{"compound": "Sc2PbZrO6", "space_group": "R3", "method": "HSE06", "CBM effective mass [m0]": 1.12}
{"compound": "TiAlCo2", "space_group": "P4/mmm", "method": "LDA", "remark": "doubtful: it includes the strain energy of another functional's geometry", "alloy formation enthalpy from the Pm-3m parent compounds TiCo and AlCo [meV per atom]": -60.71}
{"compound": "NiTeSe4", "space_group": "P-1", "method": "r2SCAN+rVV10", "formation energy from the elements [eV/atom]": -0.1}
{"compound": "Ti4Si3GeTe4", "space_group": "I-42m", "method": "PBEsol", "calculated energy band gap [eV]": 0.0}
{"compound": "WPtAgAl", "space_group": "F-43m", "method": "r²SCAN", "formation energy from the elements [eV/atom]": 0.3}
{"compound": "B2 MnPd", "space_group": "Pm-3m", "method": "PET-OMat-S (machine-learned potential)", "remark": "not the ground state; without LO-TO splitting", "top zone-centre optical mode [cm-1]": 194}
{"compound": "zircon-type LuVO4", "space_group": "I41/amd", "experiment": "volume 12.80 Å³/atom (298 K, diffraction)", "method": "AM05", "volume [Å3/atom]": 13}
{"compound": "InGa3P3As", "space_group": "Amm2", "system": "uniaxially strained by -0.5% along [001]", "method": "GFN1-xTB (tight binding)", "volume [Å3/atom]": 23}
{"compound": "Rb4CsH5", "space_group": "R-3m", "method": "PET-MAD-S 1.6 (machine-learned potential)", "bulk modulus K [GPa]": 12}
{"compound": "Nb2VMo", "space_group": "Fm-3m", "method": "MS0", "volume [Å3/atom]": 16}
{"compound": "Ba2PtAu", "space_group": "Amm2", "system": "P = 1.5 GPa", "method": "SevenNet-l3i5 (machine-learned potential)", "lowest Γ-point phonon frequency excluding acoustic modes (imaginary reported as negative) [cm-1]": 43.69}
{"compound": "ZnPbP2", "space_group": "P-4m2", "system": "constrained to the ZnSnP2 lattice", "method": "LC-ωPBE", "remark": "doubtful", "calculated energy band gap [eV]": 4.6}
{"compound": "Hf3As4", "space_group": "I-43d", "method": "PET-OMat-S (machine-learned potential)", "volume [Å3/atom]": 19}
{"compound": "YNiHgGe2", "space_group": "I-4m2", "system": "+0.75% biaxial strain in the (001) plane", "method": "r²SCAN", "lattice parameter along the a axis [Å]": 4.169, "c-axis lattice parameter [Å]": 10.77, "mass density [g/cm³]": 8.752, "⟨d_NN⟩ [Å]": 2.629, "shortest Hg–X distance (X in the first shell) [Å]": 2.558, "maximum distance from Hg to its first-shell neighbors [Å]": 2.558}
{"compound": "Rb2MgO2", "space_group": "Ibam", "method": "SevenNet-0 (machine-learned potential)", "formation energy from the elements [eV/atom]": -1.7}
{"compound": "LaNi2Si", "space_group": "Pmmn", "method": "r2SCAN+rVV10", "formation energy from the elements [eV/atom]": -0.6}
{"compound": "TaIr2B4", "space_group": "Immm", "method": "LAK", "N(E) within ~0.2 eV of E_F [states/eV per atom]": 0.171}
{"compound": "CsRb3Tl2Ag2Te4", "space_group": "Pm", "method": "PET-OMat-S (machine-learned potential)", "formation energy from the elements [eV/atom]": -0.7}
{"compound": "Cu2MnSiSe4", "space_group": "I-42m", "system": "-0.8% isotropic strain within the (001) plane", "method": "r²SCAN", "volume [Å3/atom]": 22}
{"compound": "BaSeI", "space_group": "Immm", "method": "GLLB-SC", "CBM effective mass [m0]": 0.95}
{"compound": "Pb3SiGe4", "space_group": "R3m", "method": "r²SCAN", "volume [Å3/atom]": 28}
{"compound": "Ag2CuSbS4", "space_group": "I-42m", "method": "r²SCAN", "lowest Γ-point phonon frequency excluding acoustic modes (imaginary reported as negative) [cm-1]": 42.08}
{"compound": "Cd3HgSTe3", "space_group": "Pm", "method": "PBEsol", "remark": "doubtful: the gap is so narrow that the bands may be crossed or inverted", "calculated min. direct gap [eV]": 0.066}
{"compound": "Hg4Zn3Se2Te5", "space_group": "R3m", "system": "+2.4% biaxial strain in the (11-20) plane, other dimensions held", "method": "PET-OMAD-S (machine-learned potential)", "elastic strain energy [meV per atom]": 10.83, "direction-averaged in-plane stress σ_ip (positive for tension) [GPa]": 2.284}